Computed values

In the lab, La3Al (Pm-3m) shows an electron–phonon coupling constant of 0.88 (single crystal, by McMillan's formula, McMillan equation).
Q: What does linear response in PBEsol give for La3Al (space group Pm-3m)?
A: The electron-phonon coupling λ is 1.64.

Q: What does linear response in PBEsol give for hexagonal Os3ReY2 (space group P6_3/mmc, hexagonal)?
A: The electron-phonon coupling λ is 1.19.

When ScS (rocksalt, Fm-3m) is measured, the electron–phonon coupling constant is 0.61 (ceramic, by McMillan's formula, specific heat with McMillan formula).
Task: estimate the linear response in PBEsol result for ScS (space group P63/mmc).
Answer: electron-phonon coupling λ 0.37

Q: What does linear response in PBEsol give for trigonal Al3CuNi (space group P3m1, trigonal)?
A: The electron-phonon coupling λ is 0.14.

Q: What does linear response in PBEsol give for trigonal palladium monohydride (space group P3m1, trigonal)?
A: The electron-phonon coupling λ is 0.51.

Q: What does linear response in PBEsol give for hexagonal B3LiRh6Si (space group P-6m2, hexagonal)?
A: The electron-phonon coupling λ is 0.49.

Q: What does linear response in PBEsol give for A15 SbTa3?
A: The electron-phonon coupling λ is 0.33.

Task: estimate the linear response in PBEsol result for trigonal HfNb4Ta (space group P-3m1, trigonal).
Answer: electron-phonon coupling λ 1.35

Task: estimate the linear response in PBEsol result for orthorhombic Nb4W (space group Fmmm, orthorhombic).
Answer: electron-phonon coupling λ 0.87

Q: What does linear response in PBEsol give for TbSc4S5 (space group R-3m)?
A: The electron-phonon coupling λ is 0.71.

Q: What does linear response in PBEsol give for hexagonal AgThTl (space group P6_3mc, hexagonal)?
A: The electron-phonon coupling λ is 0.33.

Q: What does linear response in PBEsol give for monoclinic copper(II) sulphide (space group Cm, monoclinic)?
A: The electron-phonon coupling λ is 0.28.

Q: What does linear response in PBEsol give for hexagonal AlB4Sc (space group P6/mmm, hexagonal)?
A: The electron-phonon coupling λ is 0.28.

Q: What does linear response in PBEsol give for La2Mg (space group I4/mmm)?
A: The electron-phonon coupling λ is 0.97.

Task: estimate the linear response in PBEsol result for rhombohedral calcium subnitride (space group R-3m, rhombohedral).
Answer: electron-phonon coupling λ 0.10

Q: What does linear response in PBEsol give for rhombohedral Re4SiV3 (space group R-3m, rhombohedral)?
A: The electron-phonon coupling λ is 0.49.

Task: estimate the linear response in PBEsol result for ZrTiTe4 (space group P2/m).
Answer: electron-phonon coupling λ 0.37

Q: What does linear response in PBEsol give for tetragonal Al2Pt5Y (space group I4/mmm, tetragonal)?
A: The electron-phonon coupling λ is 0.15.

Task: estimate the linear response in PBEsol result for tetragonal Te4Zr (space group P4/mcc, tetragonal).
Answer: electron-phonon coupling λ 0.33

Q: What does linear response in r²SCAN give for tetragonal Be3Cu (space group I4/mmm, tetragonal)?
A: The electron-phonon coupling λ is 0.36.

Q: What does linear response in r²SCAN give for rhombohedral molybdenum triboride (space group R-3m, rhombohedral)?
A: The electron-phonon coupling λ is 0.41.

Task: estimate the linear response in PBEsol result for Ba2Mg3Cd (space group R-3m).
Answer: electron-phonon coupling λ 0.84

Q: What does linear response in PBEsol give for tetragonal H2RhSc (space group P4/mmm, tetragonal)?
A: The electron-phonon coupling λ is 0.50.

Q: What does linear response in PBEsol give for tetragonal Mg2Sc (space group I4/mmm, tetragonal)?
A: The electron-phonon coupling λ is 0.29.